DFT results

Formula  Symmetry  experiment  Method  Result
HSBr  P2_1  -  hybrid DFT (HSE06)  calculated minimum direct band gap 3.36 eV
LiFeCrNbO6  R3  -  r2SCAN+U  D_calc 4.90 g/cc
D03 Fe3Be  Fm-3m  -  DFT (r2SCAN)  average volume per atom 11 Å^3/atom
Na3Cu2OsO6  C2/m  -  DFT (r2SCAN)  energy advantage of parallel spin alignment over the best alternative arrangement -59 meV per magnetic atom
A15 Zr3Sn  Pm-3n  -  DFT (r2SCAN)  D_calc 7.28 g/cc; formation energy ΔEcp relative to the most competing phases 24 meV atom⁻¹; E_coh per atom 5.48 eV atom⁻¹; density of states at the Fermi level 1.00 per eV per atom
Mn3FeCo4P4  Pm  -  DFT (PBE)  D_calc 7.18 g/cc; formation energy ΔEcp relative to the most competing phases 3 meV atom⁻¹; E_coh per atom 4.83 eV atom⁻¹; density of states at the Fermi level 0.37 per eV per atom
Lu3CrO6  R-3  -  r2SCAN+U  average volume per atom 13 Å^3/atom
Na2AuAs  Cmcm  -  DFT (r2SCAN)  D_calc 5.89 g/cc; formation energy ΔEcp relative to the most competing phases -76 meV atom⁻¹; E_coh per atom 2.70 eV atom⁻¹
Cr2TiO6  P4_2/mnm  -  r2SCAN+U  total magnetic moment per atom 0.4 μB per atom
K2InBi  C2/c  -  DFT (r2SCAN)  total magnetic moment per atom 0.0 μB per atom
Mn3Fe5Co8  R-3m  -  DFT (r2SCAN)  formation enthalpy -0.2 eV atom⁻¹
Ba3Yb2O5Br  P4/mmm  -  PET-OMat, harmonic (on a structure that the potential relaxed and DFT didn't)  lowest zone-center optical phonon frequency (MLIP, imaginary shown as negative) -98 1/cm; highest Γ-point phonon frequency without LO-TO splitting (machine-learning potential) 642 1/cm; phonon ω_min over cell-doubling q (ML potential, < 0 if imaginary) -106 1/cm; imaginary soft-mode frequency from an ML potential (most negative value, 0 if none) -106 1/cm; phonon ω_max (MLIP) 668 1/cm
RaTiO3  P63mc  -  DFT (r2SCAN)  D_calc 6.79 g/cc; formation energy ΔEcp relative to the most competing phases 84 meV atom⁻¹; E_coh per atom 6.14 eV atom⁻¹
Mg2Co5NiC2  P4/mmm  -  DFT (r2SCAN)  total magnetic moment per atom 0.0 μB per atom
clinopyroxene CaMnSi2O6  -  formation enthalpy = -2947.2 kJ/mol (clinopyroxene, 298 K)  DFT (r2SCAN)  formation enthalpy -2.9 eV atom⁻¹
Ba2GeMoO6  Fm-3m  -  r2SCAN+U  largest atom-resolved magnetic moment 1.11 Bohr magnetons; saturation magnetization 0.00 T; energy advantage of parallel spin alignment over the best alternative arrangement -19 meV per magnetic atom
C15 LaMg2  Fd-3m  volume = 28.27 Å³/atom (diffraction)  DFT (PBE)  average volume per atom 28 Å^3/atom
Zr2AlSi2  P4/mbm  -  DFT (PBE)  formation enthalpy -0.7 eV atom⁻¹
Sr2HgF6  P-3m1  -  DFT (r2SCAN)  D_calc 5.83 g/cc; formation energy ΔEcp relative to the most competing phases 6 meV atom⁻¹; E_coh per atom 4.39 eV atom⁻¹
BaHgSe2  Pmc2_1  band gap = 1.56 eV (optical diffuse reflectance spectroscopy)  HSEsol  calculated bandgap 1.5 eV
Li2CrMoF8  Cmmm  -  DFT (PBE)  formation enthalpy -2.6 eV atom⁻¹
HoBS3  P6_3/m  -  r2SCAN+rVV10  average volume per atom 22 Å^3/atom
Ti2CuH2  I4/mmm  -  r2SCAN+D3  average volume per atom 10 Å^3/atom
Ba2Mn2NiSb4  P4mm  -  DFT (PBE)  D_calc 6.38 g/cc; formation energy ΔEcp relative to the most competing phases 56 meV atom⁻¹; E_coh per atom 3.50 eV atom⁻¹; density of states at the Fermi level 0.49 per eV per atom
ScMn2Sn  Fm-3m  -  DFT (r2SCAN)  largest atom-resolved magnetic moment 3.63 Bohr magnetons; saturation magnetization 0.00 T; absolute value of the spin polarization at EF 0.0 %; energy advantage of parallel spin alignment over the best alternative arrangement -21.3 meV per magnetic atom
Cs2Sr3Si8  R-3m  -  DFT (r2SCAN)  D_calc 2.58 g/cc; formation energy ΔEcp relative to the most competing phases 75 meV atom⁻¹; E_coh per atom 3.66 eV atom⁻¹
KAg2AsO4  I-42m  -  hybrid DFT (HSE06)  calculated bandgap 1.8 eV
TlI  Cmcm  -  G0W0 from r2SCAN  calculated direct–fundamental quasiparticle gap difference (G₀W₀, electron–hole interaction neglected) 0.00 eV
K2Si2O5  I2_13  K2Si2O5 (Cc): volume = 15.15 Å³/atom (150 K, diffraction)  DFT (r2SCAN)  average volume per atom 16 Å^3/atom
KFe2F7  I4/mmm  -  DFT (r2SCAN)  D_calc 3.90 g/cc; formation energy ΔEcp relative to the most competing phases 82 meV atom⁻¹; E_coh per atom 4.30 eV atom⁻¹
LiNi2Al  I4/mmm  -  DFT (r2SCAN)  formation enthalpy -0.4 eV atom⁻¹
Mg(SO3F)2·2H2O  P-1  -  HSE06+D3  formation enthalpy -1.6 eV atom⁻¹